Simulation summary

| crystal | symmetry | case | theory | result | lab value |
|---|---|---|---|---|---|
| MgTa2O6 (magnesium ditantalate) | Pbcn | - | G0W0@r²SCAN (with r²SCAN's spin-orbit coupling added) | theoretical E_g^dir (G0W0+SOC) 6.49 eV; theoretical energy of the minimum direct gap above E_g in G₀W₀ with SO coupling 0.04 eV | - |
| AgMgGaSe3 | I-42d | - | r2SCAN meta-GGA | r2SCAN electronic dielectric constant 6.17 | - |
| LiAuBi | F-43m | - | r2SCAN meta-GGA | mean atomic volume 23 A^3/atom | - |
| K4MnCl6 (potassium hexachloromanganate(II)) | R-3c | - | Boltzmann equation in r²SCAN | fraction of the phonon thermal conductivity carried by interband tunneling at room temperature (r2SCAN BTE) 41.00 %; average frequency-normalised phonon linewidth at room temperature (Boltzmann transport, r2SCAN) 6.70 % | - |
| TiFeBiSrO6 | R3 | - | r²SCAN+U | mean atomic volume 12 A^3/atom | - |
| SnS2 (stannic sulfide) | Ibam | - | HSE06+D3 | theoretical energy gap 3.0 eV | SnS2 (P-3m1): band gap = 2.34 eV (indirect absorption edge at 5-300 K) |
| SnIn2ZnP4 | I-42m | temperature: 300 | HSE06 hybrid DFT | HSE06 lattice thermal conductivity κ_lat in the c direction at room temperature from the phonon Boltzmann equation 39.72 W/m-K | - |
| TiMn2O6 | P-31m | - | r2SCAN meta-GGA | formation enthalpy -2.4 eV per atom | - |
| ordered Sb2Te1.5Se1.5 | Cm | - | r²SCAN+rVV10 | D_calc 6.11 g/cm³; decomposition energy (negative if stable) 3 meV/atom; atomization energy per atom 2.89 eV per atom | - |
| alpha-ThSi2-type LaGe2 | I41/amd | - | r2SCAN meta-GGA | minimum Grüneisen parameter of zone-center modes above 50 cm⁻¹ 0.11; Grüneisen parameter γ of the highest Γ-point mode 1.21; pressure coefficient of the highest zone-center phonon frequency 3.57 cm⁻¹ per GPa; ω_max(Γ) without LO-TO splitting 204 cm-1; pressure-induced shift rate of the highest-frequency Raman peak 3.57 cm⁻¹ per GPa; B (hydrostatic compression) 69 GPa | - |
| ZrLaSbO6 | P312 | - | r²SCANh | formation enthalpy -2.9 eV per atom | - |
| Mn2Pd3 | I4/mmm | - | revTPSS | maximum local magnetic moment 3.75 Bohr magnetons; magnetization 0.00 T; abs(P(E_F)) 0.00 %; FM stabilisation energy against the most favourable competing order -261 meV per magnetic atom | Mn2Pd3 (phase not stated): ordered moment = 4.1 μB (for Mn, neutron diffraction) |
| (11-23)-oriented Ga3Rh6Mn6Ge surface | R-3m | - | r2SCAN meta-GGA | surface formation energy 1.8 J/m² | - |
| Ga2SrB2O7 | Cmcm | - | r2SCAN meta-GGA | bulk modulus B 92 GPa | - |
| B2CS | I-42d | - | r²SCAN+rVV10 | formation enthalpy -0.3 eV per atom | - |
| Sc5O7 | C2/m | - | r²SCAN with the coupling to phonons | linear specific heat coefficient γ_el (r2SCAN, incl. any SOC correction) 4.30 mJ/(mol K²) | - |